HSE run on orthorhombic Hf₂TaNbGe₂ (Immm, no. 71), (001) facet, 22.0 Å thin film finished: computed bandgap energy = 0.0 eV
LDA run on Mg3Y2Cu2 (Cmmm) finished: computed bandgap energy = 0.0 eV
HISS run on orthorhombic K₂Pd₂CoS₄ (Fmmm, no. 69) finished: computed bandgap energy = 2.3 eV
HSE12s run on monoclinic Fe₅Pt₄Pd (P2/m, no. 10), (110) facet, 4.6 Å thin film finished: computed bandgap energy = 0.0 eV
r²SCAN+rVV10 run on YInO3 (Pnma), (100) surface, 8.7 Å film finished: computed bandgap energy = 2.3 eV; vs experiment: bulk YInO3 (P63cm): band gap 3.8 eV (powder, diffuse reflectance edge)
HSE run on delafossite ScAgO₂ (R3̄m, no. 166), (112̄0) facet, 4.8 Å thin film finished: computed bandgap energy = 3.5 eV; vs experiment: bulk ScAgO2 (R-3m): optical gap 3.8 eV (powder, diffuse reflectance)
HISS+SOC run on tetragonal KInTe₂ (I4/mcm, no. 140) finished: computed bandgap energy = 1.9 eV
GAM run on monoclinic MoAs₂ (C2/m, no. 12) finished: computed bandgap energy = 0.0 eV; vs experiment: band gap 0 eV (a metal, no gap)